{"formula": "Ba3Si6N4O9", "sg": "P3", "xc": "PBEsol", "CBM effective mass [m_e]": 0.43}
{"formula": "platinum monogermanide (PtGe)", "sg": "P63mc", "xc": "PBEsol", "density ρ [g/cm³]": 13.32, "average nearest-neighbour interatomic distance [Å]": 2.456, "unit-cell edge length a [Å]": 2.997, "unit-cell edge length c [Å]": 8.579, "avg. NN distance at the Pt site (4 neighbors) [Å]": 2.505}
{"formula": "Te2Se7", "sg": "P1", "case": "at 1 GPa", "xc": "PBEsol", "longest Se bond length in the first coordination shell [Å]": 2.659, "(V − V_0)/V_0 [%]": -3.240}
{"formula": "Ba2SbTaO6", "sg": "Fm-3m", "case": "at 10 GPa", "xc": "LDA", "average volume per atom [Å³ per atom]": 14}
{"formula": "SnSi2", "sg": "I41/amd", "xc": "LDA", "remark": "doubtful", "density of electronic states g(E) within roughly 0.2 eV on either side of the Fermi level [states/eV per atom]": 0.329}
{"formula": "MgCdHfGeO6", "sg": "R3", "xc": "PBE", "directional harmonic mean hole mass ⟨1/m_h*⟩⁻¹ [m_e]": 2.124}
{"formula": "zinc-blende aluminum nitride", "xc": "PET-OMat-S (machine-learned potential)", "average volume per atom [Å³ per atom]": 11, "experiment": "AlN (P63mc): volume = 10.43 Å³/atom (diffraction)"}
{"formula": "TiSi2O6", "sg": "C222", "case": "at 6 GPa", "xc": "HSE06", "calculated lowest direct bandgap [eV]": 6.142}
{"formula": "Fe3Pt2Pd3", "sg": "P-4m2", "xc": "r²SCAN", "density of electronic states g(E) within roughly 0.2 eV on either side of the Fermi level [states/eV per atom]": 0.700, "spin polarisation near the Fermi level [%]": -55.63, "maximum spin magnetic moment on a single atom [Bohr magnetons]": 3.337}
{"formula": "FeCo2", "sg": "C2/m", "xc": "PBEsol", "distance from iron to the closest atom in its first coordination shell [Å]": 2.429, "longest Fe bond length in the first coordination shell [Å]": 2.549}
{"formula": "CoPtPd2Si4", "sg": "Pm", "case": "+1% uniaxial strain along [010]", "xc": "PBEsol", "unit-cell edge length a [Å]": 5.422, "cell length b [Å]": 3.453, "unit-cell edge length c [Å]": 5.911, "density ρ [g/cm³]": 8.691, "average nearest-neighbour interatomic distance [Å]": 2.353, "distance from silicon to the closest atom in its first coordination shell [Å]": 2.304}
{"formula": "LaMn2Si2", "sg": "I4/mmm", "case": "(001)-plane biaxial strain: +3%", "xc": "r²SCAN", "density of electronic states g(E) within roughly 0.2 eV on either side of the Fermi level [states/eV per atom]": 0.652, "spin polarisation near the Fermi level [%]": -21.86, "maximum spin magnetic moment on a single atom [Bohr magnetons]": 2.300, "experiment": "unstrained LaMn2Si2 (I4/mmm): ordered moment = 2.4 μB (for Mn, 2 K, neutron diffraction)"}